DFT results

A neutral S vacancy in CaSO4 [F-43m] (24-atom cell, from the pure elements) was studied in DFT (LDA) (remark: doubtful: it includes the strain energy of another functional's geometry), where its E_form equals 14.9 eV.

A neutral Hf-on-Zr antisite defect in a sheet of SnZrHfSe6 (36-atom cell) was studied in HSE06@PBE (remark: doubtful), where its calculated maximum gap around the Fermi energy equals 0.917 eV.

Within DFT-PBE, a neutral Ta-on-Hf antisite defect in Ta3Hf2C5 [Immm] (30-atom cell) is found to have an average DOS within approximately ±0.4 eV of the Fermi level of 0.273 states/eV per atom.

Within rev-vdW-DF2, a Bi-for-Sb substitution (site 4 of 4) in Ge2Sb4Se3Te5 [Pm] (1 in 8) is found to have a lattice parameter along the a axis of 7.248 Å, a lattice constant b of 4.203 Å, a c-axis lattice parameter of 13.73 Å, an average distance from the dopant site to its 6 nearest neighbors of 3.049 Å and a relative change in mean atomic volume of 0.484 %.

A two-dimensional structure of MnS2 [P-1] (1 layer) was studied in DFT (LDA), where its VBM depth below vacuum equals 5.9 eV.

Within DFT-HSE06, the wurtzite HgTe(11-20) surface (11.5 Å film) is found to have a calculated minimum vertical band gap of 1.217 eV. As measured, bulk HgTe (F-43m) has a band gap of 0 eV (a semimetal, at an unstated temperature).

the VTiSi4(0 1 0) surface [Amm2] (7.0 Å film) was studied in BLYP (remark: doubtful: it includes the strain energy of another functional's geometry), where its surface energy γ equals 1.2 J/m^2.

A B-for-C substitution (next to 3 Nb and 3 Ta) in Nb2Ta2HfC5 [Cm] (1 in 15) was studied in SevenNet-0 (machine-learned potential), where its substitutional energy equals -0.2 eV.

Al2YLaO6 [P4/mmm] was studied in MACE-MPA-0+D3(BJ) (machine-learned potential), where its mixing energy relative to LaAlO3 and YAlO3 in the Pm-3m structure equals 3.234 meV/atom.

Within PBE+D3(BJ), an As-for-S substitution (site 1 of 4) in PtSnHf2S8 [P2/m] (6.25% As) is found to have a lattice parameter along the a axis of 6.250 Å, a lattice constant b of 3.613 Å, a c-axis lattice parameter of 10.91 Å, an average distance from the dopant site to its 3 nearest neighbors of 2.695 Å and a relative change in mean atomic volume of -2.152 %.

Within B3LYP, wurtzite AlP is found to have a calculated maximum gap around the Fermi energy of 3.415 eV and a calculated occupied-unoccupied gap of 3.415 eV. Experimentally, AlP (F-43m) has a band gap of 2.45 eV (300 K, indirect).

Within DFT-PBE, Pd substituting for Cu in CuInPI [I212121] (12.5% Pd) is found to have a lattice parameter along the a axis of 5.835 Å, a lattice constant b of 6.120 Å, a c-axis lattice parameter of 12.63 Å, an average distance from the dopant site to its 2 nearest neighbors of 2.291 Å and a relative change in mean atomic volume of 0.278 %.

Within DFT-PBEsol, β-PtI2 [P2_1/c] is found to have a volume per atom of 31 Å^3/atom.

Li8PNH2 [I-4] was studied in DFT-PBEsol, where its volume per atom equals 12 Å^3/atom.

The (110) surface of zinc-blende CdS [F-43m] (6.3 Å film) was studied in DFT-PBE, where its electron affinity equals 4.2 eV. As measured, CdS (P63mc) has an electron affinity of 4.5 eV (n-type).

Within DFT-r2SCAN, Ga3N2P [P6_3mc] is found to have an average DOS within approximately ±0.4 eV of the Fermi level of 0.050 states/eV per atom.

Within DFT-PBE, Sb substituting for Se in Sn3SeTe2 [P-3m1] (under -0.75% of biaxial strain in the (0001) plane ({111} on the underlying cubic axes), 1 in 4) is found to have a substitutional energy of 1.0 eV.

Hf3Ge2 [P4/mbm] was studied in DFT-PBEsol, where its lattice parameter along the a axis equals 7.088 Å, its c-axis lattice parameter equals 3.646 Å, its crystallographic density D_x equals 12.34 g/cm^3, its nearest-neighbor distance averaged over all atoms equals 2.682 Å and its shortest interatomic distance d_min equals 2.614 Å. When it is measured, a = 7.06, c = 3.72 Å (U3Si2 type).

Within DFT-PBEsol, the Mg3P2(11-20) surface [P-3m1] (10.3 Å film) is found to have an electron affinity of 3.6 eV.

NaK2Cl3 [P-3m1] (under +1.5% of biaxial strain in the (0001) plane ({111} on the underlying cubic axes)) was studied in SCAN, where its calculated maximum gap around the Fermi energy equals 5.706 eV and its calculated occupied-unoccupied gap equals 5.706 eV.

Within DFT (LDA), a two-dimensional structure of 2H-NbS2 (5 layers) is found to have a work function of 6.3 eV.

Ga4InAs3Sb2 [Imm2] was studied in PET-OMat-S (machine-learned potential) (remark: without LO-TO splitting), where its ω_max(Γ) equals 240 1/cm.

Within DFT-r2SCAN, Si2Ge3C7 [Cm] is found to have a volume per atom of 12 Å^3/atom.

Al4NiTi [Amm2] was studied in PET-OMat-S (machine-learned potential), where its Hill shear modulus equals 68.55 GPa, its aggregate Young's modulus Y (VRH) equals 170.7 GPa, its Poisson's ratio (Voigt–Reuss–Hill average) equals 0.245, its isotropic aggregate V_P equals 7.088 km/s, its polycrystalline transverse sound velocity equals 4.120 km/s and its elastic Debye temperature θ_D equals 555.6 K.

Within r2SCANh, rock-salt ScN is found to have a calculated band gap of 0.9 eV. As measured, ScN (Fm-3m) has a band gap of 0.9 eV.

the beta-Si3N4(0001) surface [P6_3/m] (5.9 Å film) was studied in DFT-PBE, where its electron affinity equals 3.9 eV. In the lab, Si3N4 (amorphous) shows an electron affinity of 2.1 eV.

Within DFT-r2SCAN, a neutral lattice vacancy in fcc Cu (27-atom cell, from the pure elements) is found to have an E_form of 1.1 eV. When Cu (Fm-3m) is measured, the vacancy formation energy is 1.18 eV (single crystal, effective enthalpy, mono- and divacancies not separated, preliminary, differential thermal expansion).

Within PBE+D3(BJ), a sheet of 1T-SnSe2 [P-3m1] (2 layers) is found to have a cleavage energy E_cl of 0.4 J/m^2.

A two-dimensional structure of CoFeO4 [P2/m] (1 layer) was studied in optB88-vdW, where its average DOS within approximately ±0.2 eV of the Fermi level equals 0.607 states/eV per atom, its spin polarization near the Fermi level equals -87.25 % and its largest local spin magnetic moment μ_spin equals 2.037 μB.

Within PBE+D3(BJ), Bi4S4Br3Cl [Pm] is found to have a ΔH_f of -0.7 eV per atom.

The (010) surface of In2SnSiO7 [Cm] (13.3 Å film) was studied in DFT-PBE, where its calculated band gap equals 1.9 eV.

A (010) film of YScInN3 (about 7 Å thick (on the ordered crystal's own axes), with Ga for the outermost Y) was studied in SCAN, where its VBM depth below vacuum equals 4.8 eV.